DFT results

According to PET-OMat-S (machine-learned potential), SnMo4V (Cmmm) has an average volume per atom of 16.1 Å³/atom.
At the TPSSh level, Na3Ba3As2Bi (P-62m) (at 3 GPa) shows an average volume per atom of 29.8 Å³/atom.
According to r2SCAN meta-GGA, Ni5Ag3In4 (P3m1) (+1.5% uniaxial strain along [11-20]) has an average volume per atom of 15.5 Å³/atom.
According to PET-OMAD-S (machine-learned potential), CuSrGe (P6_3/mmc) has an average volume per atom of 22.6 Å³/atom.
At the DFT (PBEsol) level, AlIn3P2Sb2 (Pm) shows an average volume per atom of 28.2 Å³/atom.
At the r2SCAN meta-GGA level, Ni2PtPdW2 (P4mm) shows an average volume per atom of 13.7 Å³/atom.
According to DFT (PBEsol), Ta5CN4 (R-3m) has an average volume per atom of 10.6 Å³/atom.
At the MACE-MPA-0 (machine-learned potential) level, PtRh3V2 (Cmmm) shows an average volume per atom of 14.2 Å³/atom.
According to DFT (PBEsol), GeSiC (I-4m2) has an average volume per atom of 13.8 Å³/atom.
According to HSEsol, K3TaSe4 (I-42m) has an average volume per atom of 40.5 Å³/atom.
At the r2SCAN meta-GGA level, As4Te3 (R-3m) (-0.8% (0001) biaxial strain) shows an average volume per atom of 26.6 Å³/atom.
At the r2SCAN meta-GGA level, RuZr4N4 (I4/m) shows an average volume per atom of 12.8 Å³/atom.
At the PET-OMAD-S (machine-learned potential) level, In4Cu4Se7S (Imm2) shows an average volume per atom of 23.7 Å³/atom.
According to PBEsol+D3(BJ), AgRbSiH6 (P312) has an average volume per atom of 12.9 Å³/atom.
At the DFT (PBEsol) level, Sc4GaN5 (I-4m2) shows an average volume per atom of 13.7 Å³/atom.
When TaN (P6/mmm) is measured, the volume is 11.31 Å³/atom (diffraction). According to DFT-LDA, zincblende TaN has an average volume per atom of 12.8 Å³/atom.
Experiment gives C12H12O4 (C2/m) at ambient pressure a volume of 9.20 Å³/atom (293 K, diffraction). According to rVV10, C12H12O4 (C2/m) (under an applied pressure of 4.5 GPa) has an average volume per atom of 7.3 Å³/atom.
According to r2SCAN+rVV10, CePtSi (I41md) has an average volume per atom of 20.5 Å³/atom.
According to mBEEF, Co2PdSiO4 (Fmm2) (-1.5% biaxial strain in the (001) plane) has an average volume per atom of 11.8 Å³/atom.
At the HSE06 hybrid DFT level, YBaSe2F (P4/mmm) shows an average volume per atom of 27.0 Å³/atom.
When C2H3N (Cmc21) is measured, the volume is 10.74 Å³/atom (206 K, diffraction). At the r2SCAN+D4 level, β-acetonitrile (C2H3N) (Cmc21) shows an average volume per atom of 9.6 Å³/atom.
In experiments on GaAgS2 (I-42d), the volume is 21.15 Å³/atom (diffraction). According to DFT-LDA, GaAgS2 (P3m1) has an average volume per atom of 17.8 Å³/atom.
At the r2SCAN meta-GGA level, ordered Sn0.2Si0.8C (R3m) shows an average volume per atom of 11.4 Å³/atom.
At the r2SCAN meta-GGA level, ordered Zr0.5Ti0.5Co (Fm-3m) shows an average volume per atom of 15.0 Å³/atom.
At the DFT (PBEsol) level, Ga4AgCuNi6 (I4/mmm) shows an average volume per atom of 12.0 Å³/atom.
At the DFT-LDA level, InRh2V2 (I4/mmm) shows an average volume per atom of 14.1 Å³/atom.
At the DFT (PBEsol) level, Ir4Al5Ge (Cmmm) shows an average volume per atom of 14.1 Å³/atom.
According to r2SCAN meta-GGA, PdCo2TiSi5 (P3m1) has an average volume per atom of 14.0 Å³/atom.
According to MACE-MPA-0+D3(BJ) (machine-learned potential), Zn4HgSe2Te3 (R3m) has an average volume per atom of 27.5 Å³/atom.
According to DFT (PBEsol), VMo3B4 (P-1) has an average volume per atom of 9.9 Å³/atom.
At the r2SCAN+D3(BJ) level, HgGaSSe (P63mc) shows an average volume per atom of 23.6 Å³/atom.
According to DFT (PBEsol), Ruddlesden-Popper Zr3Ba4S10 (I4/mmm) (ε_[110] = -3%, uniaxial) has an average volume per atom of 25.3 Å³/atom.